DFT results

Compound  Space group  System  Method  Remark  Result  experiment
Sr$_9$Nb$_7$O$_{24}$  R$\bar{3}$, rhombohedral  -  r2SCAN  -  average volume per atom 13.5 A^3/atom  -
ScOsO$_4$  I4$_1$md, tetragonal  -  HSE06  -  magnetization M 0.00 μB/atom  -
ReTe$_2$Cl$_{12}$  P$\bar{1}$, triclinic  (112) facet  r2SCAN+rVV10  -  surface formation energy 0.17 J m-2  -
HfV$_2$Zn$_4$  P$\bar{6}$m2, hexagonal  -  r2SCAN  -  mass density 8.34 g cm⁻³; cohesive energy E$_c$ 3.18 eV per atom; electronic DOS g(E$_F$) 0.278 per eV per atom  -
Sr$_4$CuO$_5$  P2/m, monoclinic  -  r2SCAN  -  average volume per atom 15.7 A^3/atom  -
ZrSn$_2$O$_6$  Pbcn, orthorhombic  -  r2SCAN+rVV10  -  magnetization M 0.00 μB/atom  -
Ge$_2$TcO$_6$  P$\bar{3}$1m, trigonal  (0001) facet  r2SCAN  -  surface formation energy 1.96 J m-2  -
Li3Fe2O5  P-1  -  r2SCAN+U  -  average volume per atom 8.5 A^3/atom  -
chalcopyrite beryllium silicon nitride  -  -  derived from diffusion Monte Carlo on cohesion (with LDA's fixed nodes) and from the RPA on formation and cohesion (on r2SCAN's orbitals)  -  amount by which the random phase approximation underestimates the cohesive energy 0.17 eV per atom  -
FeSi$_3$  Cmmm, orthorhombic  -  r2SCAN  the magnetic order is undecided  maximum local moment m$_{max}$ 0.48 μ_B; magnetization 0.00 T; absolute DOS spin polarization at E$_F$ 0.00 %; magnetic energy difference ΔE = E$_{other}$ − E$_{FM}$ (lowest-energy other order) -3 meV per magnetic atom  -
Re3IrN  P-6m2  -  r2SCAN  -  average volume per atom 12.6 A^3/atom  -
CoSbO$_3$  P2$_1$/c, monoclinic  -  r2SCAN+U+rVV10  -  E$_f$ -1.42 eV per atom  -
In$_2$IrO$_5$  R$\bar{3}$m, rhombohedral  -  r2SCAN  -  mass density 7.95 g cm⁻³; formation energy ΔE$_{cp}$ relative to the most competing phases 284 meV atom⁻¹; cohesive energy E$_c$ 4.49 eV per atom; electronic DOS g(E$_F$) 0.17 per eV per atom  -
Cr$_5$S$_8$  C2/m, monoclinic  (11$\bar{1}$) facet  r2SCAN  -  surface formation energy 0.54 J m-2  -
TaMoO$_4$  Cmmm, orthorhombic  -  r2SCAN  -  mass density 7.97 g cm⁻³; formation energy ΔE$_{cp}$ relative to the most competing phases 71 meV atom⁻¹; cohesive energy E$_c$ 6.68 eV per atom  -
CaMgGe2  C2/m  -  r2SCAN  -  computed E$_{gap}$ 0.00 eV  -
CuCdNb4Br4F24  P-1  (001) surface  r2SCAN+rVV10  -  surface formation energy 0.13 J m-2  -
KHgP  P6$_3$/mmc, hexagonal  -  HSE06 with spin-orbit coupling  -  HSE06 band gap reduction due to spin-orbit coupling 0.00 eV  -
CsTiS$_2$  I$\bar{4}$m2, tetragonal  -  HSE06  -  computed smallest direct gap 1.87 eV; mass density 3.56 g cm⁻³; formation energy ΔE$_{cp}$ relative to the most competing phases 145 meV atom⁻¹  -
CrV2O6  P21  -  r2SCAN+U  -  E$_f$ -2.37 eV per atom  -
Mn3SiO8  C2/c  -  r2SCAN+U  -  E$_f$ -2.09 eV per atom  -
Co8AlSi4  R-3m  -  r2SCAN  -  maximum local moment m$_{max}$ 1.92 μ_B; magnetization 0.74 T; absolute DOS spin polarization at E$_F$ 40 %; magnetic energy difference ΔE = E$_{other}$ − E$_{FM}$ (lowest-energy other order) 40 meV per magnetic atom  -
α-cristobalite GeO2  P41212  -  HSE06  -  computed smallest direct gap 5.45 eV  GeO2 (rutile, P42/mnm): band gap 4.68 eV (10 K, optical absorption)
MnCuAl$_2$  P4/mmm, tetragonal  -  r2SCAN  -  average volume per atom 13.4 A^3/atom  -
Sr$_2$AgF$_7$  P2$_1$/c, monoclinic  -  r2SCAN  -  mass density 4.86 g cm⁻³; formation energy ΔE$_{cp}$ relative to the most competing phases 22 meV atom⁻¹; cohesive energy E$_c$ 4.27 eV per atom  -
tetragonal SrCuO$_2$  -  -  r2SCAN+U  -  average volume per atom 13.2 A^3/atom  -
SrCuIn$_5$  P4bm, tetragonal  -  r2SCAN  -  magnetization M 0.00 μB/atom  -
LaYIrO5  C2/m  -  r2SCAN  -  mass density 7.05 g cm⁻³; formation energy ΔE$_{cp}$ relative to the most competing phases 76 meV atom⁻¹; cohesive energy E$_c$ 6.35 eV per atom  -
Rb$_2$K$_2$TiSiF$_{12}$  P$\bar{3}$m1, trigonal  -  r2SCAN  -  mass density 3.45 g cm⁻³; formation energy ΔE$_{cp}$ relative to the most competing phases 12 meV atom⁻¹; cohesive energy E$_c$ 4.75 eV per atom  -
PdAgGa$_2$  P4/nmm, tetragonal  -  r2SCAN  -  average volume per atom 17.1 A^3/atom  -
NaMnCuAsTe  P3m1, trigonal  -  r2SCAN  -  E$_f$ -0.48 eV per atom  -
NiPd$_4$  P$\bar{3}$m1, trigonal  (01$\bar{1}$1) facet  r2SCAN  -  work function 5.03 eV  -